Computed values

1. Pt5Mn in Cmmm: DFT-LDA total magnetic moment per atom 0.72 μB per atom
2. GaCoFeV in F-43m, -1.6% biaxial strain in the (001) plane: DFT (PBEsol) total magnetic moment per atom 0.24 μB per atom
3. M'-type TaGdO4, +1% biaxial strain in the (001) plane: DFT (PBEsol) total magnetic moment per atom 1.17 μB per atom; vs experimental value: unstrained TaGdO4 (C2/c): saturation moment per atom 1.147 μB (powder, saturating magnetisation at 2 K and 9 T)
4. Co2ZrSc in Cmmm: r2SCAN+rVV10 total magnetic moment per atom 0.30 μB per atom
5. PtCo3 in Pm-3m: WC total magnetic moment per atom 1.41 μB per atom
6. HfFeF6 in R-3m: LDA+U total magnetic moment per atom 0.50 μB per atom
7. NiFe7 in Im-3m: DFT (PBEsol) total magnetic moment per atom 2.11 μB per atom
8. VYOSe2 in C2/m: AM05 total magnetic moment per atom 0.40 μB per atom